{"compound": "(010)-oriented TaRh2 surface", "space_group": "Cmmm", "system": "17.9 Å film", "method": "HSE06 hybrid DFT", "work function [eV]": 4.77}
{"compound": "(100)-oriented Cu3Al5 surface", "space_group": "C2/m", "system": "4.6 Å film", "method": "r2SCAN meta-GGA", "work function [eV]": 4.33}
{"compound": "(11-20)-oriented La2RhAs2 surface", "space_group": "P63/mmc", "system": "8.5 Å film", "method": "r2SCAN+SOC", "work function [eV]": 3.59}
{"compound": "Ti2MoAu", "space_group": "Fm-3m", "system": "(110) surface, 11.1 Å film", "method": "TM", "work function [eV]": 4.53}
{"compound": "(11-20)-oriented V4AuSiC2 surface", "space_group": "P-6m2", "system": "5.8 Å film", "method": "HSE06 hybrid DFT", "work function [eV]": 4.09}
{"compound": "(100)-oriented InCu3Au4Sn4 surface", "space_group": "C2/m", "system": "6.6 Å film", "method": "rev-vdW-DF2", "work function [eV]": 4.43}
{"compound": "(10-11)-oriented Ag2Cu2In surface", "space_group": "R-3m", "system": "7.5 Å film", "method": "r2SCAN+D3(BJ)-ATM", "work function [eV]": 4.07}
{"compound": "Co2PtNi2", "system": "thin film exposing the (001) face, about 8 Å thick ({110} on the underlying tetragonal axes)", "method": "GGA-PBEsol", "work function [eV]": 4.33}
{"compound": "(001)-oriented Ta5Nb6Pd surface", "space_group": "Immm", "system": "20.6 Å film", "method": "optPBE-vdW", "work function [eV]": 4.72}
{"compound": "(100)-oriented W2RuPt surface", "space_group": "I4/mmm", "system": "7.8 Å film", "method": "GGA-PBEsol", "work function [eV]": 4.84}
{"compound": "Ru4Rh", "space_group": "P-3m1", "system": "(10-10) surface, 9.3 Å film", "method": "GGA-PBEsol", "work function [eV]": 4.93}
{"compound": "(0001)-oriented Pt2AuAg3 surface", "space_group": "P-3m1", "system": "21.2 Å film", "method": "GAM", "work function [eV]": 4.58}
{"compound": "(100)-oriented CdCoOS surface", "space_group": "P4/nmm", "system": "11.2 Å film", "method": "GGA-PBEsol", "work function [eV]": 4.66}
{"compound": "Ti6Bi2P", "space_group": "P-62m", "system": "(10-10) surface, 18.8 Å film", "method": "r2SCAN meta-GGA", "work function [eV]": 3.96}
{"compound": "(110)-oriented Heusler TaNi2Al surface", "system": "8.4 Å film", "method": "r2SCAN+rVV10", "work function [eV]": 4.58}
{"compound": "Mg3RhCu2In3", "system": "thin film exposing the (10-10) face, about 13 Å thick (on the ordered crystal's own axes), with Cd for the outermost In", "method": "vdW-DF3-opt2", "work function [eV]": 4.23}
{"compound": "(110)-oriented Ti4Fe5Al surface", "space_group": "P4/mmm", "system": "4.1 Å film", "method": "GGA-PBEsol", "remark": "doubtful", "work function [eV]": 4.33}
{"compound": "(101)-oriented TaNb2W3 surface", "space_group": "P4/mmm", "system": "12.2 Å film", "method": "HSE03", "work function [eV]": 3.75}
{"compound": "Y4Ru2Ag", "system": "thin film exposing the (0001) face, about 8 Å thick (on the ordered crystal's own axes), with La for the outermost Y", "method": "HSE06 hybrid DFT", "work function [eV]": 2.24}
{"compound": "(101)-oriented NiCu4 surface", "space_group": "I4/mmm", "system": "9.9 Å film", "method": "HSE06 hybrid DFT", "work function [eV]": 4.32}
{"compound": "(11-20)-oriented In2CuAu3Sn3 surface", "space_group": "P3m1", "system": "9.2 Å film", "method": "GGA-PBEsol", "work function [eV]": 4.36}
{"compound": "(110)-oriented Zr3Mn2Au surface", "space_group": "P4/mmm", "system": "4.5 Å film", "method": "r2SCAN meta-GGA", "work function [eV]": 3.36}
{"compound": "CuPtSb", "space_group": "F-43m", "system": "(110) surface, 8.6 Å film", "method": "r2SCAN+SOC", "work function [eV]": 4.92}
{"compound": "(010)-oriented RhPtGe2 surface", "space_group": "Pmn21", "system": "11.1 Å film", "method": "r2SCAN+SOC", "work function [eV]": 4.81}
{"compound": "(110)-oriented MgSc2Hf surface", "space_group": "P4/mmm", "system": "11.3 Å film", "method": "HSE06 hybrid DFT", "work function [eV]": 3.30}
{"compound": "(100)-oriented SrScP surface", "space_group": "P4/nmm", "system": "10.4 Å film", "method": "HSE03", "work function [eV]": 3.13}
{"compound": "(110)-oriented PdCrO4 surface", "space_group": "I41md", "system": "8.9 Å film", "method": "r2SCAN meta-GGA", "work function [eV]": 6.58}
{"compound": "(010)-oriented Ru3Pt2Ag surface", "space_group": "Cm", "system": "8.1 Å film", "method": "HSE06 hybrid DFT", "work function [eV]": 4.59}
{"compound": "(100)-oriented MoNiSi surface", "space_group": "Pnma", "system": "8.9 Å film", "method": "DFT-LDA", "work function [eV]": 5.02}
{"compound": "(010)-oriented eta-AuSn4 surface", "space_group": "Ccce", "system": "5.9 Å film", "method": "GGA-PBEsol", "work function [eV]": 3.77}
{"compound": "(110)-oriented fluorite-type iron disilicide surface", "system": "5.7 Å film", "method": "DFT-LDA", "work function [eV]": 4.87, "experiment": "FeSi2 (Cmce): work function 4.7 eV (film, ultraviolet photoelectron spectroscopy)"}
{"compound": "(001)-oriented Sr2Au surface", "space_group": "Pnnm", "system": "9.0 Å film", "method": "r2SCAN+SOC", "work function [eV]": 2.65}